Computed values

With HSE06, we obtain for ordered CdTe0.5S0.5 (P-4m2, #115) a computed band-gap energy of 1.38 eV.
In the lab, Y1.5In0.5O3 (alloy, Ia-3) shows a band gap of 4.7 eV (film, UV-vis transmission). With r²SCANh, we obtain for Y3InO6 (yttrium indium oxide) (R-3, #148) a computed band-gap energy of 5.08 eV.
With r²SCAN+rVV10, we obtain for BaEr2Se4 (barium erbium selenide) (Pnma, #62) (remark: 4f levels left out) a computed band-gap energy of 1.67 eV.
With r2SCAN, we obtain for Pd7SnSb2 (palladium tin antimonide) (I4/mmm, #139) a computed band-gap energy of 0.00 eV.